According to PBE+D3(BJ), BiSbSTe2 [R3m, no. 160] has a K0 of 40 GPa.
At the GFN1-xTB (tight binding) level, Al5P2As3 [R3m, no. 160] shows a K0 of 68 GPa.
According to PET-OMat-S (machine-learned potential), Ta2SrBaO6 [P4/mmm, no. 123] has a K0 of 178 GPa.
According to optB88-vdW, TaAs [P-6m2] has a K0 of 167 GPa.
At the GFN1-xTB (tight binding) level, SiGe [P63/mmc, no. 194] shows a K0 of 104 GPa.
At the SevenNet-l3i5 (machine-learned potential) level, HgCoAsBr [P3m1, no. 156] shows a K0 of 27 GPa.
At the PET-OMat-S (machine-learned potential) level, Cu3Cl2Br [Immm] shows a K0 of 59 GPa.
At the PBE+D3(BJ) level, zinc-blende AlP [F-43m] shows a K0 of 87 GPa. In experiments on AlP (F-43m), the bulk modulus is 95 GPa.
At the PBEsol level, InSc2N3 [Immm, no. 71] shows a K0 of 200 GPa.
At the PBE level, cubic PTO shows a K0 of 174 GPa. As measured, PbTiO3 (tetragonal perovskite, P4mm) has a bulk modulus of 88 GPa (single crystal, Brillouin light scattering).
According to LDA, B2 AlRh [Pm-3m] has a K0 of 225 GPa.
According to PET-OMat-S (machine-learned potential), MoTiN2 [P3m1, no. 156] has a K0 of 214 GPa.
According to r2SCAN, Ir (iridium) has a K0 of 378 GPa. When it is measured, the bulk modulus is 355 GPa (fcc).
At the PET-MAD-S 1.6 (machine-learned potential) level, Ga6PAs2Sb3 [Pm, no. 6] (in the unit cell of In6PAs2Sb3) shows a K0 of 24 GPa.
According to MACE-MPA-0 (machine-learned potential), HfTiVN3 [I4mm] has a K0 of 254 GPa.
At the r2SCAN level, B2 MnNi shows a K0 of 150 GPa.
At the PET-OMat-S (machine-learned potential) level, NiCu2Co [P3m1, no. 156] shows a K0 of 167 GPa.
According to optB86b-vdW, Pd (palladium) has a K0 of 189 GPa. In the lab, Pd (Fm-3m) shows a bulk modulus of 187 GPa (fcc).
At the PET-OMat-S (machine-learned potential) level, Ru2GeSi [P21, no. 4] shows a K0 of 179 GPa.
According to PET-MAD-S 1.6 (machine-learned potential), CdSe (cadmium selenide) [P3221, no. 154] has a K0 of 45 GPa. As measured, CdSe (wurtzite, P63mc) has a bulk modulus of 53 GPa.
At the PBE+D3(BJ) level, BiPTe2 [P3m1, no. 156] shows a K0 of 50 GPa.
According to PBE, Si (silicon) has a K0 of 88 GPa. In the lab, it shows a bulk modulus of 98 GPa (cubic diamond, 298 K).
At the PBE level, rock-salt nickel(II) oxide (remark: doubtful) shows a K0 of 208 GPa. Experiment gives NiO (Fm-3m) a bulk modulus of 195 GPa (bunsenite, adiabatic, compression data refitted with Birch-Murnaghan equation).
According to PET-OMAD-S (machine-learned potential), TiZrC2 [P-6m2, no. 187] has a K0 of 219 GPa.
At the PBEsol level, Te8O [C2] shows a K0 of 35 GPa.
According to PBE+D3(BJ), Ga2In2Se3Te [P3m1, no. 156] has a K0 of 28 GPa.
According to GFN1-xTB (tight binding), AlGa3In2P6 [Cm, no. 8] has a K0 of 72 GPa.
At the MACE-MPA-0 (machine-learned potential) level, Ag3Co3Fe2 [Pmmm, no. 47] shows a K0 of 139 GPa.
According to PBE, delta-niobium mononitride has a K0 of 309 GPa. In experiments on it, the bulk modulus is 348 GPa.
At the optB88-vdW level, body-centered cubic rubidium shows a K0 of 7 GPa. As measured, it has a bulk modulus of 2.5 GPa (bcc).
At the PBEsol level, GaAlN2 [P4/mmm, no. 123] shows a K0 of 249 GPa.
At the PET-OMat-S (machine-learned potential) level, GeSi7 [Pm, no. 6] (in the unit cell of SnSi7) shows a K0 of 68 GPa.